PET-OMat-S (machine-learned potential) predicts that PdPt5 (space group C2/m) has a minimum optical phonon frequency ω_min at the Γ point (imaginary modes negative) of 75.29 1/cm.
LDA+U gives ZnCu2SiSe2Te2 (space group Fmm2, #42) (-2% uniaxial strain along [001]) a V/N of 22.5 Å³/atom.
DFT-HSE06 predicts that Ag2PtNiO4 (space group P2/m, #10) (+3% uniaxial strain along [010], other dimensions held) has a calculated bandgap energy of 1.88 eV.
r2SCAN-L predicts that alpha-cristobalite silica (+3% uniaxial strain along [001], other dimensions held) has an E_strain of 0.693 meV per atom and an applied uniaxial stress (σ > 0 for tension) of 1.417 GPa.
DFT-r2SCAN predicts that Mo5Ti3 (space group C2, #5) has a ρ_calc of 8.229 g cm⁻³, a mean nearest-neighbor separation of 2.673 Å, a cell parameter a of 5.402 Å, a b of 9.071 Å, a c-axis length of 5.418 Å and a lattice parameter β (conventional cell) of 108.6 °.
DFT (LDA) gives Sc2CdSiN4 (space group I-42m, #121) (at 10 GPa) a V/N of 12.1 Å³/atom.
HSE12s gives InN (space group F-43m) (-1.5% biaxial strain in the (110) plane) a V/N of 15.0 Å³/atom. When unstrained InN (P63mc) is measured, the volume is 15.39 Å³/atom (diffraction).
PET-OMat-S (machine-learned potential) predicts that ScSbO3 (space group R3m, #160) has a bulk modulus B_0 of 84 GPa.